Calculated properties

compound & symmetry & case & theory & remark & result & experimental value \\
\hline
calcium ferrite-type SrIn$_{2}$O$_{4}$ & - & -1% biaxial strain in the (010) plane & DFT (PBEsol) & - & static dielectric constant ε$_{0}$ 14.1 & unstrained SrIn2O4 (Pnma): static permittivity = 11.2 (polycrystal, infrared reflectivity) \\
Ca4AsTe2Cl & I4/mmm & on the lattice of Ca4SbTe2Cl & HSE06 hybrid DFT & - & computed minimum vertical band gap 2.412 eV & - \\
rhombohedral As1 Na1 S2 & R-3m & - & vdW-DF-cx & doubtful & harmonic average of the effective mass of holes over crystal directions 1.005 m0 & - \\
tetragonal Co1 Cu1 Pt2 & P4/mmm & - & optPBE-vdW & - & N(E) within ~0.2 eV of E$_{F}$ 0.799 states/eV per atom; mean Fermi velocity ⟨v$_{F}$⟩ 4.036 10⁵ m/s; spin polarization near the Fermi level -45.80 %; highest spin magnetic moment among all atomic sites 1.957 Bohr magnetons & - \\